Computed values

Ti7Ge (Pm-3), on the lattice of V7Ge
functional: HSE06 hybrid DFT
calculated band gap Eg: 0.00 eV

K5AuCl4 (C2/m)
functional: evGW@r2SCAN
calculated band gap Eg: 6.49 eV

SnSi5 (I-4m2, tetragonal), under uniaxial strain of +3.6% in the [110] direction, other dimensions fixed
functional: WC
calculated band gap Eg: 0.19 eV

Mo3IrPt2 (P4/mmm, tetragonal)
functional: OFR2
calculated band gap Eg: 0.00 eV

ordered Ga0.5In0.5N (Pmn2_1, orthorhombic)
functional: HSE06 hybrid DFT
calculated band gap Eg: 1.40 eV
measured: Ga0.5In0.5N (alloy, wurtzite, P63mc): band gap 1.75 eV (film, 295 K, optical absorption)

Ti4InC2P (P-6m2)
functional: OFR2
calculated band gap Eg: 0.00 eV

CuAl5 (Pmmm, orthorhombic), lattice fixed to that of AgAl5
functional: vdW-DF-cx
calculated band gap Eg: 0.00 eV

LaYTl2Te3S (Pm)
functional: optB88-vdW
calculated band gap Eg: 1.19 eV

Li2Ba2ZrS5 (C2/m, monoclinic), ε_biax = +0.5% in the (001) plane
functional: evGW0@r2SCAN
calculated band gap Eg: 2.49 eV

K2Ca2BiAs (P4mm)
functional: r2SCAN meta-GGA
calculated band gap Eg: 1.51 eV

CdZn2SeTe2 (P3m1, trigonal)
functional: HSE03
calculated band gap Eg: 0.89 eV

LuAuSi (P6_3/mmc, hexagonal)
functional: HSE06 hybrid DFT
calculated band gap Eg: 0.00 eV

InNbF6 (Fm-3m, cubic)
functional: DFT (PBEsol)
calculated band gap Eg: 2.84 eV

wurtzite ZnSe, ε_biax = -1% in the (11-20) plane
functional: GW (G₀W₀@HSE06)
calculated band gap Eg: 3.01 eV
measured: unstrained ZnSe (wurtzite, P63mc): band gap 2.8 eV

RbNa2Sc3S6 (Cm, monoclinic)
functional: r2SCAN meta-GGA
calculated band gap Eg: 2.18 eV

ordered Mg0.5Cd0.5Te (Pmn2_1, orthorhombic)
functional: OFR2
calculated band gap Eg: 1.76 eV